tellurium (space group P3121), sheared by +1.5% between the [0001] and [1-100] axes | DFT-r2SCAN (remark: without LO-TO splitting) | highest zone-center phonon 144 cm⁻¹; vs lab value: unstrained Te (trigonal, P3121): highest zone-centre phonon 140 cm⁻¹ (300 K, Raman scattering)
Li3FrS2 (space group P-3m1) | PET-MAD-S 1.6 (machine-learned potential) (remark: without LO-TO splitting) | highest zone-center phonon 622 cm⁻¹
zirconium trisulfide (space group P21/m), -1% [100] uniaxial strain | rVV10 (remark: without LO-TO splitting) | highest zone-center phonon 496 cm⁻¹; vs lab value: unstrained ZrS3 (P21/m): highest zone-centre phonon 525 cm⁻¹ (Raman)
In5AlN6 (space group R3) | DFT-PBEsol (remark: without LO-TO splitting) | highest zone-center phonon 620 cm⁻¹